| compound | space group | system | theory | remark | result | experiment |
|---|---|---|---|---|---|---|
| rhombohedral Au₄CaMgY₂ | #166 | substitutional Cd impurity at the Ca site, 1 out of 4 | GGA-PBEsol | - | density of states within about 0.4 eV of the Fermi energy 0.532 states/eV per atom | - |
| monoclinic CFeGe₂MnSc₂ | #8 | - | PET-OMat-S (machine-learned potential) | - | lowest Γ-point phonon frequency excluding acoustic modes (imaginary reported as negative) 120.1 1/cm | - |
| triclinic ordered MgPbTe₀.₅S₀.₅Se | #2 | - | HSE | - | E_f -0.9 eV per atom | - |
| trigonal MgO₃Zn₂ | #164 | - | PBE0 | - | calculated largest Eg near the Fermi energy 4.133 eV; calculated HOMO-LUMO gap 4.133 eV | MgO3Zn2 (alloy, P63mc): band gap = 3.99 eV (film, optical transmission) |
| tetragonal AuI₂Rb₃ | #139 | (100) facet, 10.2 Å slab | WC | doubtful: it includes the strain energy of another functional's geometry | E_surf 0.2 J/m^2 | - |
| C₂Hf₄InSb | - | thin film exposing the (112̄0) face, ~8 Å thick, indexed on the ordered crystal's axes | r²SCAN | - | WF 3.7 eV | - |
| tetragonal InN₃Sc₂ | #129 | - | WC | - | calculated minimum vertical band gap 0.216 eV | - |
| monoclinic ordered SnPtS₀.₅Se₃.₅ | #8 | free-standing 2D crystal, 1L | HSE | - | calculated minimum vertical band gap 1.766 eV; directionally averaged hole effective mass (harmonic mean) 0.439 mₑ | - |
| monoclinic N₅O₂Zr₅ | #12 | neutral O vacancy defect, 36-atom cell, μi = μi(pure element) | GGA-PBEsol | - | E_form 5.9 eV | - |
| cubic Au₃Se₄Ta | #215 | neutral Ta vacancy defect, 32-atom cell, μi = μi(pure element) | GGA-PBEsol | - | E_form 4.7 eV | - |
| cubic Ba₂MnO₆Zr | #225 | - | mBJ | not the ground state | calculated Eg 2.6 eV | - |
| HfPdCu | - | (110) film, about 7 Å thick, with Mn for the outermost Cu | GGA-PBEsol | - | avg. NN distance rNN 2.675 Å; thickness between the outermost atoms 4.877 Å; shortest interatomic distance between a substituted site and the remainder of the film 2.710 Å | - |
| tetragonal AuPdSc₂ | #123 | (110) facet, 4.7 Å slab | HSE | - | density of states within about 0.2 eV of the Fermi energy 0.656 states/eV per atom | - |
| tetragonal CoPTa₄ | #124 | substitutional As impurity at the P site, 1 out of 4 | r²SCAN | - | density of states within about 0.4 eV of the Fermi energy 0.625 states/eV per atom | - |
| ScAu4Zn3 | P4/mmm | neutral Au vacancy, 32-atom cell | r²SCAN | - | mean radial displacement of the defect's first coordination shell (positive outward) -0.075 Å; greatest distance moved by any host atom 0.357 Å | - |
| orthorhombic ordered In₀.₆Ga₀.₄As₀.₆Sb₀.₄ | #44 | (100) facet, 8.6 Å slab | HISS | - | calculated Eg 1.4 eV | - |